Calculated properties

When intermetallic CoNi2(0001) (P-3m1) (t_film = 18.0 Å) is calculated with DFT (r2SCAN), the vacuum work function is 4.76 eV.
When the (010) face of Ta2O5 (tantalum pentoxide) (Cmmm) (t_film = 19.7 Å) is calculated with PBE+rVV10L (remark: doubtful: it includes the strain energy of another functional's geometry), the surface energy γ is 0.79 J/m2.
Measurements on Ni2Hf (Fd-3m) find a volume of 13.72 Å³/atom (diffraction). When C15 Ni2Hf (Fd-3m) is calculated with DFT (PBEsol), the V/N is 13.3 Å³/atom.
When Ba3SrF4I4 (I4mm) is calculated with DFT (PBEsol), the effective mass of electrons is 0.58 m0.
We ran DFT (LDA) on CSi2(010) (C2/m) (t_film = 9.7 Å) and found that its calculated band gap is 0.00 eV.
When ordered K0.25Rb0.75NaTe (P-43m) is calculated with PBE+D3(BJ), the effective mass of electrons is 0.26 m0.
We ran DFT (PBE) on a thin (110)-oriented layer of Ta (tantalum) (~14 Å thick, outermost Ta replaced by Ti) and found that its magnetic moment is 0.34 μB/atom.
When the (110) face of tin titanium oxide SnTiO4 (I41md) (t_film = 9.5 Å) is calculated with SCAN, the valence band maximum below the vacuum level is 8.19 eV.